{"formula": "InGa3AlSb5", "sg": "R3m", "xc": "PET-OMAD-S (machine-learned potential)", "lowest zone-center optical phonon frequency (negative if imaginary) [cm⁻¹]": 28.27, "lattice thermal conductivity (κxx + κyy + κzz)/3 at 300 K [W/(m·K)]": 10.88, "phonon thermal conductivity perpendicular to the c-axis at 300 K [W/(m·K)]": 12.51, "κl,avg (300 K, no isotope scattering) [W/(m·K)]": 11.01}
{"formula": "AlB₂", "sg": "P6/mmm", "case": "+1% uniaxial strain along [0001], other dimensions held", "xc": "OFR2", "density of states within about 0.2 eV of the Fermi energy [states/eV per atom]": 0.127, "energy relative to the unstrained structure [meV per atom]": 0.886, "uniaxial stress (tension positive) [GPa]": 3.261}
{"formula": "CsLiZnS2", "sg": "I-4m2", "xc": "LDA", "remark": "doubtful: it includes the strain energy of another functional's geometry", "enthalpy of formation [eV atom⁻¹]": -1.26}
{"formula": "MgZn₃Se₃Te", "sg": "Amm2", "case": "+3% biaxial strain in the (001) plane", "xc": "r2SCAN", "energy relative to the unstrained structure [meV per atom]": 8.855, "mean in-plane stress (negative in compression) [GPa]": 1.832}
{"formula": "Ba₄SeTe₃", "sg": "Cmmm", "case": "+1.6% biaxial strain in the (001) plane, other dimensions held", "xc": "PBEsol", "calculated energy band gap [eV]": 1.51}
{"formula": "Ti₃In", "sg": "I4/mmm", "case": "+2% uniaxial strain along [001]", "xc": "rSCAN", "density of states within about 0.2 eV of the Fermi energy [states/eV per atom]": 0.823, "mean Fermi speed [10⁵ m/s]": 2.733}
{"formula": "KAlSe2", "sg": "R-3m", "xc": "BEEF-vdW", "electron effective mass m* [m_0]": 0.17}
{"formula": "CaB₂SiO₆", "sg": "R3̄", "xc": "PET-MAD-S 1.6 (machine-learned potential)", "lowest zone-center optical phonon frequency (negative if imaginary) [cm⁻¹]": 197.5, "lattice thermal conductivity (κxx + κyy + κzz)/3 at 300 K [W/(m·K)]": 15.16, "phonon thermal conductivity perpendicular to the c-axis at 300 K [W/(m·K)]": 17.76, "κph ∥ c at 300 K [W/(m·K)]": 9.969, "κl,avg (300 K, no isotope scattering) [W/(m·K)]": 15.41}
{"formula": "VRh", "sg": "Cmmm", "xc": "r2SCAN", "density of states within about 0.2 eV of the Fermi energy [states/eV per atom]": 0.614, "mean Fermi speed [10⁵ m/s]": 3.041, "Voigt–Reuss–Hill shear modulus [GPa]": 96.86, "E_VRH [GPa]": 257.4, "polycrystalline Poisson's ratio ν (Hill average)": 0.329, "polycrystalline longitudinal sound velocity [km/s]": 6.316}
{"formula": "LaAl₄AgS₈", "sg": "R3m", "xc": "r2SCAN", "electron effective mass m* [m_0]": 0.38}
{"formula": "SrLaAu₂P₂", "sg": "P3̄m1", "case": "-3.6% uniaxial strain along [11-20], other dimensions held", "xc": "r2SCAN", "density of states within about 0.2 eV of the Fermi energy [states/eV per atom]": 0.333, "energy relative to the unstrained structure [meV per atom]": 16.79, "uniaxial stress (tension positive) [GPa]": -6.768}
{"formula": "Y₂Ir₂Cd", "sg": "Immm", "xc": "r2SCAN", "dimensionless electron–phonon coupling λel-ph": 0.883, "300 K electron mean free path [nm]": 6.775}
{"formula": "LiSrAs", "sg": "P4/nmm", "xc": "PET-OMat-S (machine-learned potential)", "enthalpy of formation [eV atom⁻¹]": -1.03}
{"formula": "Mg2STe", "sg": "P3m1", "case": "+0.75% biaxial strain in the (0001) plane", "xc": "CAM-B3LYP", "calculated Eg (direct) [eV]": 5.091, "energy relative to the unstrained structure [meV per atom]": 0.827, "mean in-plane stress (negative in compression) [GPa]": 0.721}
{"formula": "C2HgN2S2", "sg": "C2/m", "xc": "optPBE-vdW", "lowest zone-center optical phonon frequency (negative if imaginary) [cm⁻¹]": 33.57}
{"formula": "M-YTaO₄", "sg": "C2/c", "case": "+2% uniaxial strain along [100]", "xc": "r2SCAN", "cell volume per atom [Å^3/atom]": 12.3, "measured": "unstrained YTaO4 (P2/c): volume = 12.21 Å³/atom (diffraction)"}
{"formula": "AgSn₂", "sg": "Fm3̄m", "case": "-0.8% biaxial strain in the (111) plane", "xc": "PBEsol", "remark": "without LO-TO splitting", "highest-frequency Γ mode without LO–TO splitting [cm⁻¹]": 121}
{"formula": "Mo₄C₃Si", "sg": "Pmm2", "xc": "optB88-vdW", "enthalpy of formation [eV atom⁻¹]": 0.03}
{"formula": "CuAu-I-type MnPd", "case": "+1% biaxial strain in the (001) plane", "xc": "r2SCAN", "total magnetic moment per atom [Bohr magnetons per atom]": 0.00}
{"formula": "L12 TiPd₃", "case": "-1.5% uniaxial strain along [111]", "xc": "PBEsol", "cell volume per atom [Å^3/atom]": 14.4, "measured": "unstrained TiPd3 (Pm-3m): volume = 13.94 Å³/atom (diffraction)"}
{"formula": "Mg₂HgZn₃S₆", "sg": "P3m1", "xc": "r2SCAN+rVV10", "hole effective mass mh* harmonically averaged over directions [m_0]": 0.584}
{"formula": "Ag₂Te₂Se", "sg": "C2/m", "case": "+1.2% shear strain between [100] and [010]", "xc": "PBEsol", "average distance from each atom to its closest neighbor [Å]": 2.752, "min. Se–1NN distance [Å]": 2.774, "longest Se–X distance (X = first-shell neighbor) [Å]": 2.782}
{"formula": "Ba₂HoSbO₆", "sg": "Fm3̄m", "xc": "rVV10+U", "remark": "not the ground state; doubtful: the run may have ended in a false, metastable or unconverged electronic or spin state", "highest spin magnetic moment among all atomic sites [μB]": 3.804}
{"formula": "InAlSb₂", "sg": "P3m1", "case": "-0.75% biaxial strain in the (0001) plane", "xc": "r2SCAN0", "calculated energy band gap [eV]": 1.98}